Computed values

InGaPAs (P3m1) was studied in PET-OMAD-S (machine-learned potential), where its volume equals 24.1 Å³ per atom.
Within GGA-PBEsol, cubic potassium bismuthide (under uniaxial strain of +1% in the [110] direction) is found to have a volume of 39.2 Å³ per atom. Experimentally, unstrained K3Bi (P63/mmc) has a volume of 45.17 Å³/atom (diffraction).
MgCdHg₃Te₅ (Imm2) was studied in GGA-PBEsol, where its lattice constant a equals 4.612 Å, its lattice constant b equals 4.612 Å, its lattice constant c equals 32.17 Å, its density equals 6.682 g/cm³ and its mean distance to the nearest neighbour equals 2.806 Å.
Within PBE+D3(BJ), W₄Se₅Te₃ (P3m1) (biaxial ε∥ = +1.5%, (0001) plane) is found to have a strain normal to the (0001) plane of -0.662 %.